First-principles data

Calculations on a (111) film of NbW (about 7 Å thick, with Mo for the outermost Nb) with r2SCAN yield a near-Fermi-level density of states (DOS, window half-width ≈ 0.2 eV) of 0.811 states/eV per atom. With optB88-vdW, we obtain for W substituting for Ti in TiNbSi in P31m (1 in 9) (remark: doubtful: it includes the strain energy of another functional's geometry) a substitution energy of 1.23 eV. With PBEsol, we obtain for the (112̄0) surface of ZrNb₃C₃ in #160 (thickness t = 7.9 Å) a near-Fermi-level density of states (DOS, window half-width ≈ 0.2 eV) of 0.694 states/eV per atom. Calculations on substitutional rhenium on the indium site (ReIn) in wurtzite indium phosphide in #186 (substituted fraction x = 1/18) with SOGGA (remark: doubtful) yield a computed largest energy gap near the Fermi level of 0.377 eV. In experiments on InP (P63mc), the band gap is 1.42 eV (nanostructure, 300 K, photoluminescence).